Calculated properties

We ran PBE on a (112̄0)-oriented surface of GaInNAs (space group #156) (7.4 Å thick) and found that its conduction band minimum below the vacuum level is 4.38 eV.
Experiment gives undoped Cr2CoO4 (Fd-3m) a band gap of 2.5 eV (single crystal, 10 K, optical conductivity onset from reflectivity). When a neutral Cr-on-Co antisite defect in spinel Cr₂CoO₄ (28-atom host supercell) is calculated with r2SCAN, the calculated largest gap near E_F is 0.471 eV and the calculated E_gap (HOMO-LUMO) is 0.180 eV.
When a (010)-oriented surface of platinum palladium germanide (PtPdGe₂) (space group #26) (12.3 Å thick) is calculated with PBEsol, the workfunction is 4.79 eV.
We ran HSE06 on AlIn₂N₂P (space group #8) and found that its calculated band gap E_g is 0.55 eV.
We ran PBE on MnZn2Te3 (space group Cm) and found that its largest local magnetic moment (spin contribution) is 4.150 Bohr magnetons.
We ran r2SCAN on a Li substitutional on Zn in B2 ZnLa (1 out of 16) and found that its electronic DOS in a window of about ±0.4 eV centered on the Fermi energy is 0.942 states/eV per atom.
We ran PBE on a (001)-oriented surface of Ni₃Sn₂ intermetallic (space group #62) (4.1 Å thick) and found that its average nearest-neighbor distance is 2.500 angstrom, its film thickness measured between the outermost atomic centers is 3.090 angstrom and its minimum atomic pair distance r_min is 2.421 angstrom.
When MoSeTe (space group #186) is calculated with HSE06@PBE, the calculated largest gap near E_F is 0.959 eV and the calculated E_gap (HOMO-LUMO) is 0.959 eV.
We ran AM05 on potassium platinum hydride (K₂PtH₆) (space group #225) and found that its calculated largest gap near E_F is 4.049 eV and its calculated E_gap (HOMO-LUMO) is 4.049 eV.
We ran HSE06@PBE on magnesium zinc telluride (MgZnTe₂) (space group #156) and found that its calculated largest gap near E_F is 2.216 eV and its calculated E_gap (HOMO-LUMO) is 2.216 eV.
When indium aluminum nitride (InAl₂N₃) (space group #8) is calculated with PBE, the mean interatomic distance between indium and its 4 nearest neighbouring atoms is 2.155 angstrom.
We ran PBE on a (101)-oriented surface of beta-Zn₂BaAs₂ (3.9 Å thick) and found that its surface energy per unit area is 0.63 J/m2.
We ran PET-OMat-S (machine-learned potential) on Cd₂Zn₂SSeTe₂ (space group #6) and found that its G_H is 18.58 GPa, its isotropic Young's modulus in the Voigt–Reuss–Hill (VRH) scheme is 48.89 GPa, its maximum phonon frequency at Γ (simulation cell) is 271.6 1/cm, its energy of mixing ΔE_mix (reference states: Cd₄SSeTe₂ and Zn₄SSeTe₂, both in space group R3m) is 11.59 meV per atom, its VRH Poisson's ratio is 0.316 and its polycrystalline longitudinal sound velocity is 3.636 km/s.
We ran LDA on the (100) surface of La4N2S3 (space group Pnnm) (10.2 Å film) (remark: doubtful: the cells may differ in a second way, such as a distortion that only some of them made, so their differences needn't come from the stated change) and found that its calculated band gap E_g is 0.85 eV.
We ran r2SCAN on a neutral H interstitial in spinel In₂CdO₄ (space group #227) (pure-element reservoirs, 28-atom supercell) (remark: doubtful: it includes the strain energy of another functional's geometry) and found that its formation enthalpy is 0.67 eV.
When orthorhombic PtSi (space group #62) is calculated with r2SCAN, the electronic DOS in a window of about ±0.4 eV centered on the Fermi energy is 0.237 states/eV per atom.
We ran rSCAN on ZrTiSi2 (space group Pmc21) and found that its electronic DOS in a window of about ±0.4 eV centered on the Fermi energy is 0.353 states/eV per atom.
When a freestanding sheet of tungsten oxide (WO₂) (space group #160) (1-layer) is calculated with PBE (remark: doubtful: it includes the strain energy of another functional's geometry), the formation energy is -1.95 eV per atom.
When scandium indium aluminum nitride (ScInAlN₃) (space group #156) is calculated with PBE (remark: doubtful), the hole eff. mass (directional harmonic avg.) is 0.709 m0.
We ran PBEsol on a (010)-oriented surface of PdSeS (space group #19) (8.6 Å thick) and found that its average nearest-neighbor distance is 2.265 angstrom, its film thickness measured between the outermost atomic centers is 7.500 angstrom and its minimum atomic pair distance r_min is 2.210 angstrom.
We ran PBEsol on a (111)-oriented surface of Cu₃Pt intermetallic (space group #221) (8.5 Å thick) and found that its surface energy per unit area is 1.74 J/m2.
We ran PBE on Ge₃Sn (space group #31) and found that its calculated band gap E_g is 0.00 eV.
When the (11-20) surface of Cd3ZnSe2Te2 (space group P3m1) (4.4 Å film) is calculated with PBE, the calculated band gap E_g is 2.26 eV.
In experiments on GaTe0.5Se0.5 (alloy, monoclinic, C2/m), the band gap is 1.8 eV (nanostructure, photoluminescence). We ran HSE06@PBE on a freestanding sheet of Ga₂TeSe (space group #186) (4-layer) and found that its calculated band gap E_g is 0.97 eV.
When the (001) surface of zabuyelite (Li2CO3) (space group C2/c) (11.5 Å film) is calculated with PBE, the surface energy per unit area is 0.17 J/m2.
We ran vdW-DF-cx on a Cd substitutional on In in indium gallium sulfide (InGaS₂) (space group #187) (25% Cd doping) and found that its calculated largest gap near E_F is 0.633 eV and its calculated E_gap (HOMO-LUMO) is 0.000 eV.
We ran LDA on a Pb substitutional on Al in indium aluminum antimonide (In₂AlSb₃) (space group #156) (1 out of 4) (remark: doubtful: it includes the strain energy of another functional's geometry) and found that its substitutional energy is 0.90 eV.
We ran PBEsol on a freestanding sheet of ZrHfS₂TeSe (remark: doubtful) and found that its workfunction is 5.21 eV.
When a neutral Se-on-Mo antisite defect (next to 3 S and 3 Se) in Mo₂SSe₃ (space group #156) (pure-element reservoirs, 24-atom supercell) is calculated with MACE-MPA-0+D3(BJ) (machine-learned potential), the formation enthalpy is 4.28 eV.
When the (11-20) surface of CuAl3 (space group R-3m) (8.5 Å film) is calculated with LDA, the electronic DOS in a window of about ±0.2 eV centered on the Fermi energy is 0.334 states/eV per atom.
We ran HSE06@PBE on H₅As₃O₁₀ (space group #2) and found that its calculated largest gap near E_F is 5.454 eV and its calculated E_gap (HOMO-LUMO) is 5.454 eV.
When SiGeC₄N₈ (space group #215) is calculated with PBE (remark: doubtful), the hole eff. mass (directional harmonic avg.) is 1.082 m0.